First-principles data

PBEsol gives beta′-ZnAu a density of 14.21 g/cm³, a mean distance to the nearest neighbour of 2.710 Å, a lattice constant a of 3.130 Å and a shortest distance from Au to another atom of 2.710 Å. In experiments on ZnAu (Pm-3m), a = 3.19 Å (diffraction).

PBE predicts that Zr₂HfS₆ (I4/mmm, No. 139) has a density of 5.023 g/cm³, a mean distance to the nearest neighbour of 2.701 Å, a lattice constant a of 4.417 Å, a lattice constant c of 18.75 Å and a mean distance from the S site to its 4 nearest neighbours of 2.705 Å.

r2SCAN gives GaInSe₃ (C2/m, No. 12) a density of 5.595 g/cm³, a mean distance to the nearest neighbour of 2.562 Å, a lattice constant a of 16.56 Å, a lattice constant b of 4.000 Å, a lattice constant c of 7.756 Å and a β of the conventional cell of 103.1 °.

r2SCAN gives Be₃HgS₂Se₂ (Pmm2, No. 25) a density of 5.085 g/cm³, a mean distance to the nearest neighbour of 2.223 Å, a lattice constant a of 3.651 Å, a lattice constant b of 3.685 Å, a lattice constant c of 10.91 Å and a mean distance from the Be site to its 4 nearest neighbours of 2.198 Å.

PBEsol gives AlGaO₃ (R3̄, No. 148) (R3̄ ordering, 62% unlike pairs) a density of 5.248 g/cm³, a mean distance to the nearest neighbour of 1.898 Å, a lattice constant a of 4.892 Å and a lattice constant c of 26.51 Å.

PBE gives Bi₄PO₄Br (C2/m, No. 12) a density of 8.455 g/cm³, a mean distance to the nearest neighbour of 2.410 Å, a lattice constant a of 12.75 Å, a lattice constant b of 3.887 Å, a lattice constant c of 8.222 Å and a β of the conventional cell of 102.9 °.

LDA predicts that PtGe (P2₁3, No. 198) has a density of 14.15 g/cm³, a mean distance to the nearest neighbour of 2.545 Å, a lattice constant a of 5.009 Å and a mean distance from the Pt site to its 13 nearest neighbours of 2.923 Å.

PBE gives Li₄Ag₃InS₄ (P4̄3m, No. 215) a density of 4.168 g/cm³, a mean distance to the nearest neighbour of 2.621 Å, a lattice constant a of 6.187 Å and a mean distance from the In site to its 4 nearest neighbours of 2.862 Å.

r2SCAN+rVV10 gives 2H-WSe2 (P63/mmc) a density of 9.153 g/cm³, a mean distance to the nearest neighbour of 2.530 Å, a lattice constant a of 3.300 Å, a lattice constant c of 13.15 Å and a mean distance from the Se site to its 3 nearest neighbours of 2.530 Å. When it is measured, the density is 9 g/cm³ (hexagonal) and a = 3.277, c = 12.947 Å (X-ray diffraction).

PBEsol gives Fe₂AsBr (P6̄m2, No. 187) (collinear AFM, moments changing sign from one (101̄0) plane to the next) a density of 6.366 g/cm³ and a mean distance to the nearest neighbour of 2.410 Å.

PBE gives ZnHg₂Be₃Te₆ (P3m1, No. 156) a density of 6.196 g/cm³, a mean distance to the nearest neighbour of 2.558 Å, a lattice constant a of 4.261 Å, a lattice constant c of 21.47 Å and a mean distance from the Be site to its 4 nearest neighbours of 2.539 Å.

PBEsol predicts that WZrO₅ (I4mm, No. 107) has a density of 4.356 g/cm³, a mean distance to the nearest neighbour of 1.865 Å, a lattice constant a of 5.283 Å, a lattice constant c of 9.697 Å and a mean distance from the Zr site to its 5 nearest neighbours of 2.016 Å.

PBE gives B₂NP (Ima2, No. 46) a density of 3.120 g/cm³, a mean distance to the nearest neighbour of 1.702 Å, a lattice constant a of 5.820 Å, a lattice constant b of 5.886 Å and a lattice constant c of 8.277 Å.

PBEsol gives Ru₂Si (P6₃/mmc, No. 194) a density of 9.806 g/cm³, a mean distance to the nearest neighbour of 2.469 Å, a lattice constant a of 4.134 Å, a lattice constant c of 5.269 Å and a mean distance from the Ru site to its first shell of neighbours of 2.671 Å. Measurements on Ru2Si (Pnma) find a density of 9.749 g/cm³ (X-ray).

PBEsol predicts that Zr₂LaNaO₆ (P4/mmm, No. 123) has a density of 5.322 g/cm³, a mean distance to the nearest neighbour of 2.207 Å, a lattice constant a of 4.067 Å, a lattice constant c of 8.307 Å and a mean distance from the Zr site to its 6 nearest neighbours of 2.064 Å.

PBEsol predicts that NbNiSi₂ (Pmmm, No. 47) has a density of 6.554 g/cm³, a mean distance to the nearest neighbour of 2.530 Å, a lattice constant a of 3.472 Å, a lattice constant b of 3.681 Å, a lattice constant c of 4.119 Å and a mean distance from the Ni site to its 12 nearest neighbours of 2.662 Å.

rev-vdW-DF2 predicts that CdCaOTe (Cmcm, No. 63) has a density of 5.420 g/cm³, a mean distance to the nearest neighbour of 2.476 Å, a lattice constant a of 4.068 Å, a lattice constant b of 14.21 Å, a lattice constant c of 6.276 Å and a mean distance from the Ca site to its 4 nearest neighbours of 2.800 Å.

LDA predicts that Ca2TiSnO6 (I4/m) has a density of 4.955 g/cm³, a mean distance to the nearest neighbour of 2.032 Å, a lattice constant a of 5.401 Å, a lattice constant c of 7.875 Å and a mean distance from the Ca site to its 12 nearest neighbours of 2.747 Å.

PBEsol predicts that TaSbS₅ (I4mm, No. 107) has a density of 3.347 g/cm³, a mean distance to the nearest neighbour of 2.351 Å, a lattice constant a of 6.059 Å, a lattice constant c of 12.52 Å and a mean distance from the S site to its 2 nearest neighbours of 2.568 Å.

PBEsol predicts that Ti₂HfSiO₈ (Pmm2, No. 25) has a density of 5.244 g/cm³, a mean distance to the nearest neighbour of 1.877 Å, a lattice constant a of 3.732 Å, a lattice constant b of 3.736 Å, a lattice constant c of 9.773 Å and a mean distance from the Si site to its 6 nearest neighbours of 1.837 Å.

PBE predicts that ordered PdGe₀.₂₅Si₀.₇₅ (R3, No. 146) has a density of 8.076 g/cm³, a mean distance to the nearest neighbour of 2.571 Å, a lattice constant a of 6.876 Å, a lattice constant c of 8.775 Å and a mean distance from the Pd site to its 13 nearest neighbours of 2.830 Å.

r2SCAN predicts that NaK₅Se₃ (P6̄2m, No. 189) has a density of 2.309 g/cm³, a mean distance to the nearest neighbour of 3.074 Å, a lattice constant a of 8.931 Å, a lattice constant c of 4.741 Å and a mean distance from the K site to its first shell of neighbours of 3.439 Å.

PBEsol gives Ni₃N₄ (Fd3̄m, No. 227) a density of 6.292 g/cm³, a mean distance to the nearest neighbour of 1.840 Å, a lattice constant a of 7.884 Å and a mean distance from the N site to its 4 nearest neighbours of 1.887 Å.

PBEsol predicts that Ga₂BiLaO₆ (P3̄m1, No. 164) has a density of 7.055 g/cm³, a mean distance to the nearest neighbour of 2.012 Å, a lattice constant a of 3.709 Å, a lattice constant c of 11.52 Å and a mean distance from the Ga site to its 2 nearest neighbours of 1.848 Å.

PBE gives Ga₂S₃ (R3̄c, No. 167) a density of 4.179 g/cm³, a mean distance to the nearest neighbour of 2.415 Å, a lattice constant a of 6.210 Å, a lattice constant c of 16.82 Å and a mean distance from the Ga site to its 6 nearest neighbours of 2.491 Å. Experimentally, Ga2S3 (β) has a density of 3.63 g/cm³ (300 K).

PBE+D3(BJ) gives Ga4TeSeS2 (P3m1) a density of 4.713 g/cm³, a mean distance to the nearest neighbour of 2.444 Å, a lattice constant a of 3.769 Å, a lattice constant c of 15.74 Å and a mean distance from the Ga site to its 4 nearest neighbours of 2.460 Å.

r2SCAN predicts that CsPt2S3 (R-3m) has a density of 6.588 g/cm³, a mean distance to the nearest neighbour of 2.557 Å, a lattice constant a of 7.113 Å, a lattice constant c of 21.38 Å and a mean distance from the Cs site to its 6 nearest neighbours of 3.632 Å.

PBEsol gives spinel Cr₂HgS₄ (-1% [001] uniaxial strain) a density of 5.485 g/cm³, a mean distance to the nearest neighbour of 2.394 Å, a shortest distance from Cr to its first shell of neighbours of 2.378 Å, a longest distance from Cr to its first shell of neighbours of 2.384 Å and a mean transverse strain of 0.387 %. When unstrained Cr2HgS4 (spinel, Fd-3m) is measured, the density is 5.32 g/cm³.

r2SCAN predicts that CdInS2Br (C2/m) has a density of 5.045 g/cm³, a mean distance to the nearest neighbour of 2.640 Å, a lattice constant a of 12.99 Å, a lattice constant b of 3.845 Å, a lattice constant c of 10.67 Å and a β of the conventional cell of 113.4 °.

LDA gives ScIn₅N₆ (P31m, No. 157) a density of 6.534 g/cm³, a mean distance to the nearest neighbour of 2.112 Å, a lattice constant a of 6.062 Å, a lattice constant c of 5.615 Å and a mean distance from the Sc site to its 4 nearest neighbours of 2.079 Å.

PBE predicts that thortveitite-type Cd2As2O7 (C2/m) has a density of 5.117 g/cm³, a mean distance to the nearest neighbour of 1.805 Å, a lattice constant a of 7.107 Å, a lattice constant b of 9.214 Å, a lattice constant c of 4.936 Å and a β of the conventional cell of 102.2 °. Experimentally, it has a = 6.945, b = 9.037, c = 4.853 Å (X-ray diffraction, on the paper's own axes).

PBEsol predicts that CsCl-type RbBr (Pm3̄m, No. 221) (+0.75% [110] uniaxial strain) has a density of 4.053 g/cm³, a mean distance to the nearest neighbour of 3.518 Å, a shortest distance from Rb to its first shell of neighbours of 3.518 Å, a longest distance from Rb to its first shell of neighbours of 3.544 Å and a mean transverse strain of -0.209 %. When unstrained RbBr (Fm-3m) is measured, the density is 3.35 g/cm³ (single crystal, 300 K).